Calculated properties

compound & symmetry & method & atomic volume [Å^3/atom] & expt. \\
\hline
monoclinic Hf1 Lu1 Nb1 O6 & Pc & DFT (PBE) & 12.0 & - \\
TiNi2Cu & I4/mmm & r2SCAN meta-GGA & 11.8 & - \\
monoclinic Ag1 Au2 Bi2 K3 & C2/m & r²SCAN+rVV10 & 37.9 & - \\
hexagonal B4 Ge1 Hf3 & P-6m2 & DFT (PBE) & 12.2 & - \\
ZrCo4Pt & F-43m & r2SCAN meta-GGA & 13.1 & - \\
rhombohedral Cu2 Mn3 Ni1 O8 & R-3m & r2SCAN meta-GGA & 10.0 & - \\
MgAl2Te4 & I-4 & r2SCAN meta-GGA & 32.9 & - \\
orthorhombic Cl4 Li1 Mn1 & P2$_{1}$2$_{1}$2 & r²SCAN+U & 21.7 & - \\
orthorhombic Al1 Pt2 Sb1 Zr2 & Pmn2$_{1}$ & r²SCAN+D3 & 20.6 & - \\
orthorhombic Os2 Si3 Ti2 W2 & Ima2 & DFT (PBE) & 14.7 & - \\
trigonal Ba1 Ni1 O6 Pb2 & P-31m & DFT (PBE) & 17.7 & - \\
trigonal Pb$_{2}$Fe(CN)$_{6}$ (lead hexacyanoferrate(II)) & P-3 & r2SCAN meta-GGA & 16.2 & - \\
Mg2Rh2IrBi & P-3m1 & r2SCAN meta-GGA & 16.0 & - \\
hexagonal CoO (cobalt monoxide) & P6$_{3}$/mmc & r²SCAN+U & 9.7 & CoO (Fm-3m): volume = 9.65 Å³/atom (diffraction) \\
CsV2F6 & Imma & r²SCAN+rVV10 & 15.7 & - \\
tetragonal Fe2 Ge2 Hf1 & I4/mmm & r2SCAN meta-GGA & 15.2 & - \\
Cs7Au3Sn4 & P-43m & DFT (PBE) & 55.4 & - \\
triclinic As4 Os1 Si4 & P1 & r2SCAN meta-GGA & 18.9 & - \\
orthorhombic Ga1 I1 Te1 & Pnnm & r2SCAN meta-GGA & 37.8 & - \\
hexagonal Li3 P2 Sb1 Sr3 & P-62m & DFT (PBE) & 24.1 & - \\
orthorhombic As1 Cu1 K1 Na1 & Pmma & r2SCAN meta-GGA & 24.4 & - \\
monoclinic Fe2 Ga1 Ge2 & C2/m & r2SCAN meta-GGA & 14.9 & - \\
tetragonal Br4 Tl2 Zn1 & P4$_{2}$/mcm & r²SCAN+rVV10 & 30.9 & - \\
monoclinic B2 S2 Se1 & Cm & r²SCAN+rVV10 & 25.0 & - \\